First-principles data

compound  symmetry  case  method  remark  result  lab value
GeC₇  P-43m  neutral carbon vacancy (next to 3 C and 1 Ge), periodic cell with 64 atoms  DFT-r2SCAN  doubtful: the moment doesn't fit the electron count, so bands are partly filled on this k-mesh  net spin magnetization integrated over the cell 1.406 Bohr magnetons; maximum site-projected spin moment 0.114 Bohr magnetons  -
GaAlTe₂  P3m1  nanosheet, 2-layer stack  HSE06@PBE  -  calculated Eg^dir 2.472 eV  -
Nb₂Mo₃  I4/mmm  -  DFT-r2SCAN  -  unit-cell edge length a 3.198 Å; lattice parameter c 16.13 Å; density ρ 9.536 g/cm³; average distance from each atom to its closest neighbor 2.759 Å; shortest interatomic distance 2.748 Å  -
rhombohedral MoS₂  -  -  PBE+D3(BJ)  -  V/N 17.2 A^3/atom  volume 17.73 Å³/atom (diffraction)